r2SCAN+U gives Ni<sub>3</sub>(PO<sub>4</sub>)<sub>2</sub> [Cmce] a calculated least direct gap of 3.84 eV. In the lab, Ni3(PO4)2 (P21/c) shows a band gap of 4.74 eV (powder, diffuse reflectance).
r2SCAN+rVV10 gives C<sub>10</sub>H<sub>15</sub>ClN<sub>4</sub>O<sub>4</sub> [P2<sub>1</sub>] a calculated least direct gap of 2.35 eV.
hybrid DFT (HSE06) predicts that C<sub>2</sub>H<sub>5</sub>N<sub>2</sub>Cl [Cmc2<sub>1</sub>] has a calculated least direct gap of 6.35 eV and a calculated band gap with spin-orbit coupling of 6.34 eV.
hybrid DFT (HSE06) predicts that CNS2F5 [P-1] has a calculated least direct gap of 4.52 eV and a calculated band gap with spin-orbit coupling of 4.45 eV.
hybrid DFT (HSE06) gives KLiNd2Mo4O16 [C2/c] (remark: 4f levels left out) a calculated least direct gap of 4.82 eV.
hybrid DFT (HSE06) gives Pa<sub>2</sub>AsON [P3m1] a calculated least direct gap of 0.37 eV.
hybrid DFT (HSE06) gives LiBiCu<sub>2</sub>O<sub>4</sub> [P4/nmm] a calculated least direct gap of 3.06 eV and a calculated band gap with spin-orbit coupling of 2.88 eV.
hybrid DFT (HSE06) predicts that Na4Mn2(P2O7)F6 [P2/c] has a calculated least direct gap of 3.51 eV.
hybrid DFT (HSE06) predicts that K2HfH6 [P-62m] has a calculated least direct gap of 5.24 eV, a calculated band gap with spin-orbit coupling of 4.81 eV and a calculated least direct gap with spin-orbit coupling of 5.14 eV.
r2SCAN+rVV10 gives C8H14O12Zn [P-1] a calculated least direct gap of 3.08 eV.
hybrid DFT (HSE06) gives MgAl2O4 [R3m] a calculated least direct gap of 6.26 eV and a calculated band gap with spin-orbit coupling of 6.25 eV.
hybrid DFT (HSE06) gives BaMgSiS<sub>4</sub> [P2<sub>1</sub>/m] a calculated least direct gap of 3.60 eV and a calculated band gap with spin-orbit coupling of 3.53 eV.
DFT (r2SCAN) gives AuSb(PO<sub>4</sub>)<sub>2</sub> [C2/m] a calculated least direct gap of 2.07 eV and a calculated band gap with spin-orbit coupling of 1.69 eV.
hybrid DFT (HSE06) gives NaGdOSe [I-4m2] a calculated least direct gap of 2.89 eV.
hybrid DFT (HSE06) gives Cs<sub>2</sub>ZnS<sub>2</sub> [Ibam] a calculated least direct gap of 3.91 eV and a calculated band gap with spin-orbit coupling of 3.80 eV.
hybrid DFT (HSE06) predicts that Sr<sub>3</sub>MnNb<sub>2</sub>O<sub>9</sub> [P-3m1] has a calculated least direct gap of 2.51 eV.